{"compound": "Ca4N2ClI", "space_group": "P-6m2", "system": "at 8 GPa", "method": "HSE", "remark": "without LO-TO splitting", "highest phonon wavenumber at q = 0 (without LO–TO splitting) [cm-1]": 547}
{"compound": "BaSrCdBr6", "space_group": "Imm2, no. 44", "method": "GAM", "mean electronic dielectric constant ε_∞": 3.762, "direction-averaged n(0)": 1.940}
{"compound": "TiZrS2Se2", "space_group": "P-3m1", "system": "at 6 GPa", "method": "r²SCAN+D3(BJ)+SOC", "DOS near E_F (about ±0.2 eV) [states/eV per atom]": 0.154}
{"compound": "ordered In0.25Ga0.75As0.5Sb0.5", "space_group": "Amm2, no. 38", "method": "GGA-PBEsol", "calculated E_g [eV]": 0.0}
{"compound": "KLiHgTe2", "space_group": "I-4m2, no. 119", "method": "LDA", "direction-averaged hole mass m_h (harmonic mean) [m_e]": 0.129}
{"compound": "LiTaTe2", "space_group": "P6_3/mmc, no. 194", "method": "optB88-vdW", "average volume per atom [Å³ per atom]": 23}
{"compound": "rock-salt SnTe", "space_group": "Fm-3m", "system": "-1.5% uniaxial strain along [001]", "method": "GGA-PBEsol", "energy relative to the unstrained structure [meV atom⁻¹]": 3.225, "axial stress under uniaxial loading (tensile positive) [GPa]": -2.288}
{"compound": "Sr2TiSnO6", "space_group": "I4/m, no. 87", "method": "PBEsol+U", "average volume per atom [Å³ per atom]": 13}
{"compound": "BaPt4Cd", "space_group": "F-43m", "system": "on the lattice of BaPt4In", "method": "r²SCAN", "calculated E_g [eV]": 0.0}
{"compound": "In4SnSb", "space_group": "P4mm, no. 99", "method": "GGA-PBEsol", "ρ [g/cm3]": 7.204, "average nearest-neighbor distance [Å]": 3.040, "cell length a [Å]": 4.332, "cell length c [Å]": 8.594, "mean first-shell distance at the In site [Å]": 3.365}
{"compound": "KVBr6", "space_group": "F-43m, no. 216", "method": "r²SCAN", "remark": "doubtful", "direction-averaged hole mass m_h (harmonic mean) [m_e]": 1.181}
{"compound": "chalcopyrite CdGeAs2", "system": "+1.5% uniaxial strain along [110]", "method": "B1WC", "calculated E_g (direct) [eV]": 0.397, "experiment": "unstrained CdGeAs2 (I-42d): band gap = 0.57 eV"}
{"compound": "ordered Cd0.25Hg0.5Zn0.25Te0.25S0.75", "space_group": "Amm2, no. 38", "method": "Stillinger-Weber (force field)", "lowest zone-center optical phonon frequency (negative if imaginary) [cm-1]": 60.19}
{"compound": "ordered Zr0.5Ti1.5CS", "space_group": "P3m1, no. 156", "method": "r²SCAN", "formation energy [eV per atom]": -1.5}
{"compound": "ScB3N4", "space_group": "P-43m, no. 215", "method": "r²SCAN", "calculated E_g [eV]": 3.4}
{"compound": "ordered AlP0.25As0.75", "space_group": "Pmm2, no. 25", "system": "-4.5% uniaxial strain along [001]", "method": "GGA-PBEsol", "energy relative to the unstrained structure [meV atom⁻¹]": 9.789, "axial stress under uniaxial loading (tensile positive) [GPa]": -2.912}